Computed values

At the optB88-vdW level, Fe$_6$In$_2$SbSn (space group P$\bar{6}$m2) (magnetic ordering: ferromagnetic) (remark: doubtful: it includes the strain energy of another functional's geometry) shows an energy of formation of 0.34 eV/atom.
According to TM, Ca$_3$O$_9$Sc$_2$Zr (space group P$\bar{3}$m1) (remark: doubtful: it includes the strain energy of another functional's geometry) has an energy of formation of -2.91 eV/atom.
According to HSE06 hybrid DFT, ordered W$_{0.5}$Mo$_{0.5}$Se$_2$ (space group Cmm2) (remark: doubtful: it includes the strain energy of another functional's geometry) has an energy of formation of -0.69 eV/atom.
According to GGA-PBEsol, PdNi3B2 (space group Fmm2) has an energy of formation of -0.24 eV/atom.
According to HSE06 hybrid DFT, Hf$_3$PdSb$_2$Zr$_3$ (space group P$\bar{6}$2m) (remark: doubtful: it includes the strain energy of another functional's geometry) has an energy of formation of -0.72 eV/atom.
At the HSE06 hybrid DFT level, ordered SnZnTe$_{0.75}$Se$_{1.25}$ (space group Cm) (remark: doubtful: it includes the strain energy of another functional's geometry) shows an energy of formation of -0.43 eV/atom.
At the PET-MAD-S 1.6 (machine-learned potential) level, Ag$_5$Pt$_3$ (space group R$\bar{3}$m) shows an energy of formation of -0.02 eV/atom.
According to r2SCAN meta-GGA, Ga$_2$S$_2$SeTeZn (space group P1) has an energy of formation of -0.73 eV/atom.
At the SevenNet-0 (machine-learned potential) level, KSrCO3F (space group P-6m2) shows an energy of formation of -2.47 eV/atom.
In the lab, FePt (P4/mmm) shows a formation enthalpy of -46 kJ/mol (high-temperature direct synthesis calorimetry). At the PET-OMat-S (machine-learned potential) level, FePt (space group R$\bar{3}$m) shows an energy of formation of -0.14 eV/atom.
According to GAM, PoZn (space group F$\bar{4}$3m) has an energy of formation of -0.16 eV/atom.
According to SevenNet-0 (machine-learned potential), AsCuEu (space group P4/nmm) has an energy of formation of -0.79 eV/atom.
According to r2SCAN meta-GGA, As$_2$BiCd$_4$K$_4$Sb (space group I4mm) has an energy of formation of -0.50 eV/atom.
At the SOGGA11 level, Ti$_3$W$_2$ (space group R$\bar{3}$m) shows an energy of formation of -0.01 eV/atom.
At the DFT-LDA level, AsC$_4$HfZr$_4$ (space group I4/mmm) (remark: doubtful: it includes the strain energy of another functional's geometry) shows an energy of formation of -0.82 eV/atom.
According to optB88-vdW, HfZrCN (space group P4mm) has an energy of formation of -1.67 eV/atom.